RbRhSe2 [R-3m] was studied in PBEsol, where its elastic Debye temperature equals 260.6 K.
monoclinic AlGa2N2Sb [Cm] was studied in PBEsol, where its density equals 5.715 g/cm³, its mean distance to the nearest neighbour equals 2.075 Å, its lattice constant a equals 12.52 Å, its lattice constant b equals 3.161 Å, its lattice constant c equals 5.027 Å and its β of the conventional cell equals 112.6 °.
Mg2La2Pd [I4/mmm] (+3% biaxial strain in the (001) plane) was studied in HSEsol (remark: doubtful), where its density of states within about 0.2 eV of the Fermi level equals 0.620 states/eV per atom.
tetragonal MgNa2Se4Sn [I-4] was studied in MACE-MPA-0 (machine-learned potential) (remark: doubtful: it relaxed to a cell whose proportions differ from the given one's by over 8%), where its lowest optical phonon at the zone centre (negative if imaginary) equals 49.38 cm⁻¹.
orthorhombic B2Fe [Pmmn] was studied in r²SCAN (remark: without LO-TO splitting), where its highest zone-center phonon equals 854 cm-1.
Within PBEsol+DMFT, CoO2Pd delafossite ((0001) in-plane biaxial strain of +2.4%) is found to have a theoretical band gap of 0.00 eV. In experiments on unstrained CoO2Pd (R-3m), the band gap is 0 eV (a metal, no gap).
monoclinic CaMgSe3Sr [C2/c] was studied in HSE06, where its theoretical band gap equals 3.17 eV.
Within r²SCAN, cubic GeZr [F-43m] is found to have a density of 4.743 g/cm³, a mean distance to the nearest neighbour of 2.651 Å, a lattice constant a of 6.122 Å and a shortest distance from Zr to another atom of 2.651 Å.